According to GGA-PBEsol, TiFeO3 in R3c has a magnetic moment of 0.8 Bohr magnetons per atom. At the WC level, FeCoPb in P6_3/mmc shows a magnetic moment of 1.2 Bohr magnetons per atom. According to rMS-RPBEl, Hf4C3S in Cmmm has a formation energy from the elements of -1.0 eV/atom. According to r²SCAN, Y2Sn3 in Cmcm has a density ρ of 6.252 g/cm^3, an average distance from each atom to its closest neighbor of 3.010 angstrom, an a-axis length of 4.309 angstrom, a lattice parameter b of 30.73 angstrom, a length of lattice vector c of 4.285 angstrom and an avg. 1NN shell distance (Sn site) of 2.928 angstrom. According to rev-vdW-DF2, PNO2F6 in C2/m (ε_biax = +1% in the (001) plane) has a mean atomic volume of 12 A^3/atom. According to PET-OMat-S (machine-learned potential), HfTaSiGe in P2_1/m has a mean atomic volume of 17 A^3/atom. At the SevenNet-l3i5 (machine-learned potential) level, CdO in Fm-3m (-0.8% biaxial strain in the (001) plane) shows a mean atomic volume of 14 A^3/atom. Measurements on unstrained CdO (Fm-3m) find a volume of 12.94 Å³/atom (diffraction). At the GAM level, SrMnSn in P4/nmm (at 2 GPa) shows a maximum local spin moment of 4.100 Bohr magnetons.